DFT results

formula  theory  volume [A^3/atom]  experiment
beta-Si₃N₄  PET-OMat-S (machine-learned potential)  10.6  volume 10.39 Å³/atom (150 K, diffraction)